zirconium hafnium boride (ZrHf₂B₆) in #191 was studied in HSE12s, where its density of states within about 0.2 eV of the Fermi level equals 0.081 states/eV per atom.
InSb in R-3m was studied in HISS, where its computed band gap equals 0.00 eV. In the lab, InSb (ZnS type, F-43m) shows a band gap of 0.17 eV (298 K).
HfZrPd₄ intermetallic in #65 was studied in WC, where its computed band gap equals 0.00 eV.
Ca₃GeO₅ in #215 was studied in DD-RSH-CAM, where its computed smallest direct gap equals 5.721 eV.
Within DFT-PBEsol, zirconium tantalum aluminum carbide (Zr₅TaAl₃C₃) in #8 is found to have a bulk modulus of 138 GPa.
Within DFT-HSE06, ScGeS in P4/nmm is found to have a density of states within about 0.2 eV of the Fermi level of 0.265 states/eV per atom.
NbWV₄ intermetallic in #216 was studied in DFT-PBEsol (remark: without LO-TO splitting), where its highest zone-center phonon frequency equals 417 cm-1.
cobalt bismuth sulfide (CoBiS) in #31 was studied in HSE12s (remark: doubtful), where its computed band gap equals 0.34 eV.
Within PET-MAD-S 1.6 (machine-learned potential), Pb₅C₄Ge in #82 is found to have a shear modulus (Hill average) of 41.38 GPa, a Young's modulus (Hill average) of 104.0 GPa, an elastic constant C11 of 116.5 GPa, an elastic constant C12 of 43.03 GPa, an elastic constant C13 of 53.61 GPa and an elastic constant C33 of 107.8 GPa.
zinc metastannate (ZnSnO₃) in #38 was studied in DFT (LDA), where its computed smallest direct gap equals 0.519 eV. In experiments on ZnSnO3 (R-3), the band gap is 3.7 eV (powder, optical absorption).
Within vdW-DF2, 4H-zinc(II) sulfide in #186 (at 7.5 gigapascals) is found to have a volume of 19.6 Å³/atom. In the lab, ZnS (4-layer polytype, P63mc) at ambient pressure shows a volume of 19.81 Å³/atom (diffraction).
Within MS-B86bl, aluminum bismuth sulfide (AlBiS₂) in #13 is found to have a formation energy of -0.72 eV/atom.
magnesium zinc sulfide (MgZn₃S₄) in #215 (-4.5% biaxial (001) strain at constant perpendicular cell length) was studied in DFT-r2SCAN, where its energy relative to the unstrained cell equals 46.54 meV/atom and its mean in-plane stress, positive in tension equals -8.787 GPa.
Within HISS, MgY₂Cu intermetallic in #123 (remark: without LO-TO splitting) is found to have a highest zone-center phonon frequency of 227 cm-1.
Within r2SCAN+rVV10, SrAgIn intermetallic in #44 (biaxial ε∥ = -1.5%, (001) plane) is found to have a volume of 26.6 Å³/atom.
BaLiBSe₃ in #12 (at 6 gigapascals) was studied in DFT-r2SCAN, where its lowest optical phonon at the zone centre (negative if imaginary) equals 21.79 cm⁻¹.